crystal	space group	system	theory	remark	volume [Å³ per atom]	measured
Zn3Mg4O7	R-3m, #166	+1.5% uniaxial strain parallel to [0001]	DFT-PBEsol	-	9.6	-
RbLiClBr	R3m	-	DFT-PBEsol	-	26.8	-
Fe2LaBaO6	Fm-3m, #225	-2% uniaxial strain parallel to [111]	DFT-PBEsol	-	11.3	-
TaSbO5	P2/m, #10	-	DFT-PBE	-	14.1	-
Mo2S3Se	P-3m1, #164	-	PBE+D3(BJ)	-	17.8	-
Ru4LaP12	Im-3, #204	-	PET-OMAD-S (machine-learned potential)	-	15.3	-
hexagonal La2O3	-	at a pressure of 3 GPa	PET-OMat-S+D3(BJ) (machine-learned potential)	-	15.8	La2O3 (Ia-3) at ambient pressure: volume = 18.62 Å³/atom (diffraction)
Cr2WNbN2	P4/nmm, #129	-0.75% biaxial strain parallel to (100)	DFT-r2SCAN	-	10.7	-
FeSi-type RuSi	P213	-	PET-OMat-S (machine-learned potential)	-	13.3	-
Hf3GeO8	P2/m, #10	-	DFT-PBE	-	12.1	-
Pb4TeSe3	Pm-3m, #221	-1.2% uniaxial strain parallel to [111]	GFN1-xTB (tight binding)	-	27.1	-
Cu2Nb	Fd-3m, #227	-	DFT-PBEsol	-	13.3	-
rocksalt AgCl	Fm-3m, #225	+3% biaxial strain parallel to (110)	DFT-PBE	-	22.4	unstrained AgCl (Fm-3m): volume = 21.33 Å³/atom (diffraction)
AlScYN3	P3m1, #156	-	DFT-PBE	-	11.6	-
Rh2O3(II)-type In2O3	-	-	MACE-MPA-0 (machine-learned potential)	-	12.8	In2O3 (R-3c): volume = 12.61 Å³/atom (diffraction)
Al3Sc5N8	Pm, #6	-	PET-OMat-S (machine-learned potential)	-	10.4	-
ferroelectric NbLiO3	R3c, #161	at a pressure of 1.5 GPa	SevenNet-0+D3(BJ) (machine-learned potential)	-	10.6	NbLiO3 (R3c) at ambient pressure: volume = 10.62 Å³/atom (293 K, diffraction)
NiCoRu2Si8	P2/m, #10	at a pressure of 1.5 GPa	DFT-PBE	-	14.0	-
NbO2	I4/mmm, #139	-	SevenNet-0 (machine-learned potential)	-	14.4	NbO2 (I41/a): volume = 11.68 Å³/atom (diffraction)
alpha-PbO2-type TiO2	-	-2% biaxial strain parallel to (100)	GFN1-xTB (tight binding)	-	8.9	unstrained TiO2 (P42/mnm): volume = 10.39 Å³/atom (diffraction)
CeBaNaSbO6	F-43m, #216	-1% uniaxial strain parallel to [111]	SevenNet-l3i5+D3(BJ) (machine-learned potential)	-	15.0	-
alpha-FeF3	-	-	DFT-PBEsol	not the ground state	12.8	volume = 12.98 Å³/atom (diffraction)
Fe	Fm-3m, #225	-	PET-OMat-S (machine-learned potential)	-	10.3	volume = 11.58 Å³/atom (diffraction)
In2Zn2CdO6	R3m, #160	-	SevenNet-l3i5 (machine-learned potential)	-	14.0	-
W2GeSi3	I41md, #109	-1% uniaxial strain parallel to [001]	MACE-MPA-0 (machine-learned potential)	-	13.8	-
NaMnAs	P4/nmm	+2.4% biaxial strain in the (110) plane	DFT (LDA)	-	18.9	unstrained NaMnAs (P4/nmm): volume = 20.87 Å³/atom (diffraction)
Mo2NbTaC2	P3m1, #156	-	DFT-r2SCAN	-	13.2	-
Ga3InO6	Cm, #8	-	MACE-MPA-0 (machine-learned potential)	-	11.9	-
Sn2Al2FeMn	P-4m2, #115	-2.4% biaxial strain parallel to (001)	MACE-MPA-0 (machine-learned potential)	-	16.9	-
B31 NiSi	-	-	GFN1-xTB (tight binding)	doubtful: it relaxed to a cell whose proportions differ from the given one's by over 8%	13.9	volume = 12.09 Å³/atom (diffraction)
WC-type NbN	-	+1.5% biaxial strain parallel to (0001)	MACE-MPA-0 (machine-learned potential)	-	11.1	unstrained NbN (P-6m2): volume = 10.44 Å³/atom (diffraction)
Sn4Mn6LuGe2	P6/mmm, #191	-	DFT-PBE	-	16.4	-